Na6CdSn2 (P-62m) by DFT (r2SCAN) → density 3.25 g/cm³, cohesive energy 1.69 eV/atom, states at Fermi level 0.50 per eV per atom
KNa2CuC4 (R-3m) by DFT (r2SCAN) → formation energy 0.21 eV per atom
Li3ScBr4Cl2 (C2) by diffusion Monte Carlo on cohesion (with LDA's fixed nodes) → cohesive energy by diffusion Monte Carlo 3.68 eV per atom
Fe2Ge (Pbcm) by DFT (r2SCAN) → largest atomic moment 2.79 μB, magnetisation 1.53 T, size of the spin polarisation at Fermi level 58 %, lead of parallel spins over the best other order 26 meV per magnetic atom
Y3GaO6 (Cmc21) by DFT (r2SCAN) → volume 13.3 Å³ per atom
La2Os3B5 (C2) by DFT (r2SCAN) → formation energy -0.54 eV per atom
Co2SeI2 (I-4m2) by hybrid DFT (HSE06) → calculated least direct gap 2.66 eV
silver aluminum sulfide (P3m1) by r2SCANh → calculated band gap 2.94 eV [measured: AgAlS2 (I-42d): band gap 3.19 eV (the energy of the direct band-edge exciton, at 300 K, by thermoreflectance spectroscopy, on a single crystal)]
K2CoH5 (Cmcm), NM calculation by DFT (r2SCAN) → volume 15.7 Å³ per atom
matlockite-type strontium fluorobromide (P4/nmm) by rev-vdW-DF2 → formation energy -3.21 eV per atom
VReB2 (Amm2) by DFT-PBE → bulk modulus 322 GPa
Li2CuSb (P63/mmc) by r2SCAN+rVV10 → density 4.65 g/cm³, energy above competing phases 36 meV/atom, cohesive energy 3.00 eV/atom, states at Fermi level 0.08 per eV per atom
NaSrAgC4 (R3m) by DFT (r2SCAN) → calculated band gap 3.01 eV
Li2ScAlO4 (I-4m2) by DFT (r2SCAN) → lowest optical vibration at Γ 148 cm⁻¹, highest vibration at Γ, without the longitudinal shift 614 cm⁻¹
Tl4Ni7(PO4)6 (Cm) by r2SCAN+U → formation energy -1.94 eV per atom
potassium metathioborate (Immm) by r2SCAN+rVV10 → net magnetic moment 0.00 μB per atom
ZnP2N4 (I-42d) by DFT (r2SCAN) → density 4.49 g/cm³, cohesive energy 4.33 eV/atom
NaVCl3 (P312) by r2SCAN+U → density 2.66 g/cm³
CsFeO4 (P-1) by r2SCAN+U → formation energy -1.17 eV per atom
manganese(III) phosphate (Cmcm) by DFT-PBE → largest atomic moment 3.18 μB, magnetisation 0.69 T, size of the spin polarisation at Fermi level 100 %, lead of parallel spins over the best other order 7 meV per magnetic atom
MnBe3 (Pm-3m) by DFT (LDA) → density 4.22 g/cm³, states at Fermi level 0.55 per eV per atom
Li2FeS2 (P3m1) by DFT (r2SCAN) → volume 16.3 Å³ per atom
BaZnOS (Cmcm), start: r²SCAN by G0W0@r2SCAN → least direct gap by G0W0 from r2SCAN 4.16 eV, excess of the least direct gap over the band gap by G0W0 from r2SCAN 0.28 eV
alpha-mercury sulfide by DFT (r2SCAN) → net magnetic moment 0.00 μB per atom
Cs2IrH5 (P4/mmm) by DFT (r2SCAN) → formation energy -0.31 eV per atom
CdCrF6 (R-3) by DFT (r2SCAN) → largest atomic moment 1.62 μB, magnetisation 0.22 T, lead of parallel spins over the best other order 0.0 meV per magnetic atom
Na2FeSiSe4 (I-4) by DFT (r2SCAN) → volume 25.9 Å³ per atom
CsVMo2O8 (P-3m1) by r2SCAN+U → volume 19.0 Å³ per atom [measured: volume 18.45 Å³/atom (diffraction)]
K2PdBr4 (P4/mmm) by r2SCAN+rVV10 → volume 32.5 Å³ per atom [measured: volume 33.79 Å³/atom (diffraction)]
Sr2CoSbO6 (P21/c) by DFT (r2SCAN) → net magnetic moment 0.00 μB per atom
Cs2Mn4SnTe3 (Amm2) by r2SCAN+rVV10 → formation energy -0.65 eV per atom
SmRh3B2 (P6/mmm) by DFT-PBE → shear modulus 102.5 GPa, Young's modulus 264 GPa